DFT results

Q: What does DFT (r2SCAN) give for BHf5N4 in Cmcm, no. 63?
A: The formation energy per atom is -1.66 eV per atom.

Task: estimate the r2SCAN+rVV10 result for ZnInAlS4 in P21/m (elements: metals).
Answer: lowest antisite pair formation energy 0.03 eV

Q: What does r2SCAN+rVV10 give for Co8Pt(211) surface in I4/mmm, no. 139?
A: The vacuum work function is 4.69 eV.

Q: What does r2SCAN+rVV10 give for Bi5Se8 in F-43m, no. 216?
A: The average volume per atom is 33.0 A^3/atom.

Task: estimate the DD-RSH-CAM with spin-orbit coupling result for F7HfY in P21, no. 4.
Answer: calculated bandgap 13.56 eV

Q: What does r2SCAN+rVV10 give for BiHgSb in C2/m, no. 12?
A: The Wulff shape elongation is 1.01, the equilibrium crystal shape (ECS) flatness is 1.025, the Wulff area ratio A_{hkl}/A_total for the dominant form is 30 %, the average surface energy of the equilibrium crystal shape is 0.38 J m⁻², the ΔE_f (5 nm particle) is 0.147 eV per atom and the sphericity of the Wulff shape is 0.89.

Q: What does hybrid DFT (HSE06) give for β-trilithium arsenate?
A: The calculated bandgap is 6.51 eV.

Q: What does DFT (r2SCAN) give for AlOSr3 in Pm-3m, no. 221?
A: The surface energy for the energetically favored orientation and termination is 0.53 J m⁻².

Q: What does DFT (r2SCAN) give for Heusler AlNi2Sc(110) surface (spin polarisation off)?
A: The surface energy per unit area is 1.62 J m⁻².

Q: What does DFT (r2SCAN) give for CSiV2(10-10) surface in P63/mmc, no. 194?
A: The r2SCAN-calculated energy of nondissociative adsorption of H2 is -0.36 eV.

Task: estimate the r2SCAN+U result for O6ScV2 in Cm, no. 8.
Answer: crystallographic density D_x 3.35 g/cm3 and formation energy ΔE_cp relative to the most competing phases 56 meV per atom

Q: What does DFT-PBEsol give for C40 NbSi2 in P6222?
A: The magnetic moment is 0.00 μB/atom.

Task: estimate the HSE06 with spin-orbit coupling result for BiCuOTe in P4/nmm.
Answer: difference between the direct and fundamental band gaps (HSE06+SOC) 0.08 eV and spin–orbit lowering of the HSE06 gap E_g 0.24 eV

Q: What does r2SCANh give for GaSe5Y6 in C2/m, no. 12?
A: The calculated bandgap is 0.00 eV.

Q: What does DFT (r2SCAN) give for Mn2Fe3Ga3 in Pmmm?
A: The calculated bandgap is 0.00 eV.

Task: estimate the G0W0 from r2SCAN (with r2SCAN's spin-orbit coupling added) result for Mg3SeTe2 in Cc, no. 9.
Answer: calculated min. direct gap (G0W0, incl. SOC) 3.85 eV and calculated E_g,dir − E_g (G0W0+SOC) 0.00 eV

Task: estimate the DFT (r2SCAN) result for CaP2Zn2 in P-3m1, no. 164.
Answer: average volume per atom 19.0 A^3/atom
Experimentally, it has a volume of 19.31 Å³/atom (diffraction).

Q: What does r2SCAN+rVV10 give for B2Ir3Pr in P6/mmm, no. 191?
A: The K_0 is 263 GPa.

Task: estimate the hybrid DFT (HSE06) result for AlCuSe4Si in I-4, no. 82.
Answer: average volume per atom 22.9 A^3/atom

Q: What does DFT (r2SCAN) give for the (11-22) surface of V2Ru3Be in P-3m1?
A: The surface energy per unit area is 3.30 J m⁻².

Q: What does DD-RSH-CAM give for X2-scandium oxyorthosilicate?
A: The calculated bandgap is 8.33 eV.

Q: What does DFT (r2SCAN) give for AuIr17La27(-111) surface in P1, no. 1?
A: The surface energy per unit area is 0.77 J m⁻².

Q: What does hybrid DFT (HSE06) give for CuAu-type copper gallium selenide?
A: The magnetic moment is 0.00 μB/atom.

Q: What does r2SCAN+rVV10 give for KSbZn in P63/mmc, no. 194?
A: The modulus of rigidity is 22 GPa and the Young's modulus E is 54 GPa.

Task: estimate the DFT (r2SCAN) result for CuGe3La2Ni4(112) surface in P-4m2, no. 115 (spin polarisation off).
Answer: surface energy per unit area 1.24 J m⁻²

Q: What does DFT (r2SCAN) give for AlInSe4Zn in I-4, no. 82?
A: The crystallographic density D_x is 4.77 g/cm3, the formation energy ΔE_cp relative to the most competing phases is -2 meV per atom and the cohesive energy (E_coh) is 3.39 eV per atom.

Task: estimate the DFT (r2SCAN) result for Ir17La27Si(001) surface in P1, no. 1.
Answer: surface energy per unit area 0.84 J m⁻²

Q: What does r2SCAN+D4 give for La2O4Zn(210) surface in Pnma, no. 62?
A: The surface energy per unit area is 0.76 J m⁻².

Task: estimate the DFT (r2SCAN) result for Zn3BeO4 in I-42m.
Answer: average volume per atom 10.3 A^3/atom

Task: estimate the r2SCAN+rVV10 result for HgPb2Sb4Zn in I-4, no. 82 (remark: with most of the surface rearranged).
Answer: relative area of the {001} form in the equilibrium morphology 0.0 %

Task: estimate the DFT (r2SCAN) result for AsMgPSn in Cc, no. 9.
Answer: average volume per atom 26.3 A^3/atom

Q: What does DFT (r2SCAN) give for Cu3In in Pmmn, no. 59?
A: The K_0 is 121 GPa.